{"formula": "Al₇N₃As₃Sb", "sg": "Imm2, orthorhombic", "xc": "GGA-PBEsol", "volume [Å³ per atom]": 17.1}
{"formula": "CaAs₄", "sg": "P2₁/c, monoclinic", "xc": "vdW-DF3-opt1", "hole mass (harmonic mean over directions) [m_e]": 0.587}
{"formula": "UReB₃", "sg": "P6₃/mmc, hexagonal", "case": "uniaxially strained by +2.4% along [112̄0], zero transverse strain", "xc": "rMS-RPBEl", "density of states within about 0.2 eV of the Fermi level [states/eV per atom]": 0.737, "energy relative to the unstrained cell [meV/atom]": 11.20, "uniaxial stress, positive in tension [GPa]": 12.97}
{"formula": "MnPt₇", "sg": "I4/mmm, tetragonal", "xc": "GGA-PBEsol", "remark": "doubtful: the k-mesh, or the interpolation on it, may be too coarse", "lattice constant a [Å]": 5.532, "lattice constant c [Å]": 7.744, "mean distance to the nearest neighbour [Å]": 2.752, "shortest distance from Mn to its first shell of neighbours [Å]": 2.752, "longest distance from Mn to its first shell of neighbours [Å]": 2.766}
{"formula": "VCuO₂", "sg": "P6₃/mmc, hexagonal", "xc": "AM05", "density of states within about 0.2 eV of the Fermi level [states/eV per atom]": 0.538, "spin polarisation near the Fermi level [%]": 6.98, "largest spin moment on one atom [μB]": 0.240}
{"formula": "Ba₆Zn₅O₁₅", "sg": "R32, rhombohedral", "xc": "SevenNet-0 (machine-learned potential)", "lowest optical phonon at the zone centre (negative if imaginary) [cm⁻¹]": -58.27}
{"formula": "titanium monosilicide (TiSi)", "sg": "P2₁3, cubic", "xc": "GGA-PBEsol", "volume [Å³ per atom]": 14.9}
{"formula": "ordered Y₃RhAl₂.₅Ga₀.₅Ge₂", "sg": "Amm2, orthorhombic", "xc": "SevenNet-l3i5 (machine-learned potential)", "volume [Å³ per atom]": 19.7}
{"formula": "Nb₂CoAl₄", "sg": "Cm, monoclinic", "xc": "DFT-LDA", "magnetic moment [μB per atom]": 0.05}
{"formula": "hexagonal yttria", "sg": "P3̄m1, trigonal", "xc": "LDA+U", "volume [Å³ per atom]": 12.9, "lab value": "Y2O3 (Ia-3): volume = 14.91 Å³/atom (diffraction)"}
{"formula": "ordered CaS₀.₈Se₀.₂", "sg": "C2/m, monoclinic", "xc": "PET-OMat-S (machine-learned potential)", "volume [Å³ per atom]": 24.0}
{"formula": "LuHfZr₂N₄", "sg": "P2/m, monoclinic", "xc": "HSE", "volume [Å³ per atom]": 12.1}
{"formula": "GeSc₂Te₄", "sg": "I4̄, tetragonal", "xc": "HSE", "volume [Å³ per atom]": 37.8}
{"formula": "HfTiCoIn", "sg": "P4mm, tetragonal", "case": "uniaxially strained by +1% along [110]", "xc": "r²SCAN", "density of states within about 0.2 eV of the Fermi level [states/eV per atom]": 0.821, "mean Fermi velocity [10⁵ m/s]": 2.500, "spin polarisation near the Fermi level [%]": 13.15, "largest spin moment on one atom [μB]": 1.290}
{"formula": "MgZn3Se4", "sg": "P-4m2", "case": "on the lattice of CdZn3Se4", "xc": "GGA-PBEsol", "bulk modulus [GPa]": 55}
{"formula": "VRhCoNi", "sg": "Pmmm, orthorhombic", "xc": "GGA-PBEsol", "magnetic moment [μB per atom]": 0.17}
{"formula": "AuAgIn₂", "sg": "P3m1, trigonal", "case": "at 1 GPa", "xc": "TPSS", "remark": "doubtful: the cell's symmetry or starting geometry may have kept it from a lower structure", "density of states within about 0.2 eV of the Fermi level [states/eV per atom]": 0.347, "mean Fermi velocity [10⁵ m/s]": 9.511}
{"formula": "Ni₈Zn", "sg": "I4/mmm, tetragonal", "case": "uniaxially strained by +2% along [110], zero transverse strain", "xc": "SOGGA", "density of states within about 0.2 eV of the Fermi level [states/eV per atom]": 1.606, "spin polarisation near the Fermi level [%]": -70.63, "largest spin moment on one atom [μB]": 0.506}
{"formula": "W₄Ni", "sg": "I4/m, tetragonal", "case": "(001) in-plane biaxial strain of -3%", "xc": "r²SCAN", "volume [Å³ per atom]": 14.8}
{"formula": "CaMg₂Co", "sg": "Cmcm, orthorhombic", "case": "cell parameters taken from CaMg₂Ir", "xc": "vdW-DF2", "calculated band gap [eV]": 0.00}
{"formula": "Pt5Cu2Al7", "sg": "Cmmm", "case": "-2.4% biaxial strain in the (001) plane", "xc": "SOGGA", "density of states within about 0.4 eV of the Fermi level [states/eV per atom]": 0.257, "mean in-plane stress, positive in tension [GPa]": -3.807}
{"formula": "Mn7Pd9", "sg": "I4/mmm", "xc": "HISS", "calculated band gap [eV]": 0.00}
{"formula": "Ba2Al3GaSe8", "sg": "Pm", "xc": "r²SCAN", "hole mass (harmonic mean over directions) [m_e]": 0.857}
{"formula": "Ba₄SbAsBr₂", "sg": "I4̄m2, tetragonal", "xc": "AM05", "calculated smallest direct gap [eV]": 0.693}